Computed values

[DFT-PBEsol] β′-AgMg, under an applied pressure of 4 GPa: volume = 16.8 Å^3/atom; vs experiment: AgMg (Pm-3m) at ambient pressure: volume 16.85 Å³/atom (diffraction)
[GFN1-xTB (tight binding)] Al4P2AsSb (space group Pmm2): volume = 22.2 Å^3/atom
[PET-MAD-S 1.6+D3(BJ) (machine-learned potential)] MgSnO2 (space group P4mm) (remark: doubtful: it relaxed to a cell whose proportions differ from the given one's by over 8%): volume = 17.9 Å^3/atom
[PBEsol+D3(BJ)] Al2NP (space group P3m1): volume = 14.8 Å^3/atom
[DFT-PBE] Ru3Ni (space group Cmc21): volume = 13.1 Å^3/atom
[DFT-r2SCAN] CuAu-type In₀.₅Ga₀.₅As, uniaxially strained by +3% along [110]: volume = 25.8 Å^3/atom
[DFT-r2SCAN] V-Al compound VAl (space group P4/mmm): volume = 14.2 Å^3/atom
[EAM (force field)] Co-Pd compound CoPd (space group P3m1): volume = 13.2 Å^3/atom
[GFN1-xTB (tight binding)] Ta-W compound TaW₇ (space group C2/m), ε_biax = -1.5% in the (001) plane: volume = 16.4 Å^3/atom
[DFT-r2SCAN] PbSnSeTe (space group P4/mmm), +3% uniaxial strain along [100]: volume = 31.4 Å^3/atom
[revTPSS] ordered Hf₀.₅Ti₀.₅O₂ (space group P4̄m2): volume = 10.4 Å^3/atom
[DFT-r2SCAN] lead zirconium oxide (Pb₃Zr₂O₇) (space group I4/mmm), under an applied pressure of 6 GPa: volume = 14.6 Å^3/atom